Q: What does PET-MAD-S 1.6 (machine-learned potential) give for GaAlNAs in Pmm2?
A: The cell volume per atom is 16 Å^3/atom.

Task: estimate the PBE+D3(BJ) result for S8 Sn3 Zr1 in C2/m.
Answer: formation energy -0.8 eV atom⁻¹

Measurements on AlN (P63mc) find a density of 3.26 g/cm³ (point group 6mm) and a = 3.11 Å (hP4).
Task: estimate the PBE result for 2H-AlN.
Answer: density ρ 3.190 g/cm^3, average distance from each atom to its closest neighbor 1.904 Å, unit cell dimension a 3.132 Å, lattice constant c 5.024 Å and mean bond length between the Al site and its 4 nearest neighbours 1.907 Å

Task: estimate the PBEsol result for monoclinic InGaO3 in C2/m (-0.5% uniaxial strain parallel to [010]).
Answer: strain energy 0.207 meV atom⁻¹ and axial stress under uniaxial loading (tensile positive) -1.089 GPa

Q: What does PBEsol give for a sheet of CdI2 (+3% biaxial strain in its plane)?
A: The ionization energy is 6.5 eV.

Experimentally, BN (hexagonal (h-BN), P63/mmc) has a smallest direct gap of 6.4 eV (film, 300 K, photocurrent spectroscopy).
Task: estimate the PBE result for wurtzite BN (under biaxial strain of +1% in the (10-10) plane).
Answer: computed lowest direct bandgap 8.118 eV

Q: What does PBE give for Al2 C4 Ti3 V3 in P-3m1?
A: The cell volume per atom is 12 Å^3/atom.

Q: What does r²SCAN+SOC give for tetragonal BaTiO3 (+1% (100) biaxial strain, out-of-plane dimension fixed)?
A: The strain energy is 2.288 meV atom⁻¹ and the mean in-plane stress (negative in compression) is 2.745 GPa.

Q: What does SevenNet-0 (machine-learned potential) give for ordered InP0.5As0.5 in P-4m2?
A: The bulk modulus B is 50 GPa.

Task: estimate the PBEsol result for Au1 Co1 Ge1 Si1 in Pmn2_1 (under biaxial strain of -2.4% in the (010) plane).
Answer: mean density of states in a window of roughly ±0.2 eV centred on E_F 0.367 states/eV per atom, strain energy 10.39 meV atom⁻¹ and mean in-plane stress (negative in compression) -4.711 GPa

Task: estimate the SevenNet-0 (machine-learned potential) result for Mn6 N2 Na1 Zn1 in P4/mmm.
Answer: C11 131.1 GPa, C12 23.50 GPa, C13 56.57 GPa, C33 167.6 GPa and C44 -13.64 GPa

Task: estimate the r2SCAN result for CdSc4Te7 in P-3m1 (remark: doubtful: it includes the strain energy of another functional's geometry).
Answer: formation energy -1.2 eV atom⁻¹